1. MgPbBi2 (space group P4/mmm): MS-B86bl formation energy from the elements -0.05 eV per atom
2. Mg2Nb2O7 (space group C2/m): GGA-PBEsol formation energy from the elements -2.76 eV per atom
3. hexagonal Ti3Pd13 (space group P-6m2): PBEsol+DMFT largest lasting magnetic moment of any d shell in the paramagnetic regime 0.128 Bohr magnetons, largest equal-time local magnetic moment of any d shell 1.593 Bohr magnetons, quasiparticle mass enhancement 1.121
4. hexagonal Ti3N (space group P6322): r²SCAN theoretical E_g 0.00 eV
5. Sr2CuN2O8 (space group C2/m): GGA-PBEsol (remark: doubtful: two programs disagree under PBEsol) net magnetization 0.08 Bohr magnetons per atom
6. monoclinic Ni2AgS4 (space group P2/m): MACE-MPA-0 (machine-learned potential) lowest Γ-point phonon frequency excluding acoustic modes (imaginary reported as negative) 59.78 1/cm
7. 87R-carborundum, uniaxial [1-100] strain of +1.5%: Tersoff (force field) mean atomic volume 10.5 Å³/atom; vs lab value: unstrained SiC (R3m): volume = 10.35 Å³/atom (diffraction)
8. monoclinic Y3Co2Sn3 (space group C2/m): GGA-PBEsol mean atomic volume 21.5 Å³/atom
9. triclinic YBrClI (space group P-1), uniaxial [010] strain of -1%: r2SCAN+D3(BJ) d_max from Cl to its first coordination shell 3.466 Å, average strain perpendicular to the loading direction 0.568 %
10. monoclinic BeNaAgSiSe4 (space group C2): PET-OMat-S (machine-learned potential) formation energy from the elements -0.56 eV per atom
11. hexagonal TaMoC2 (space group P-6m2): r²SCAN bulk modulus B_0 331 GPa
12. tetragonal HfFePtSi2 (space group I-4m2): HSE formation energy from the elements -0.59 eV per atom
13. monoclinic AlIn3S4 (space group Cc): GGA-PBEsol ρ 4.627 g/cm^3, ⟨d_NN⟩ 2.436 Å, length of lattice vector a 7.741 Å, unit-cell edge length b 20.87 Å, lattice parameter c 5.888 Å, conventional unit cell angle β 131.1 °
14. monoclinic Ag2AuSn4 (space group C2/m): GGA-PBEsol lowest Γ-point phonon frequency excluding acoustic modes (imaginary reported as negative) 36.74 1/cm
15. Al8As3Sb5 (space group R3m): r²SCAN theoretical minimum direct band gap 0.791 eV
16. rhombohedral Cu2NiMoO6 (space group R3): optB88-vdW (remark: doubtful) mean atomic volume 10.5 Å³/atom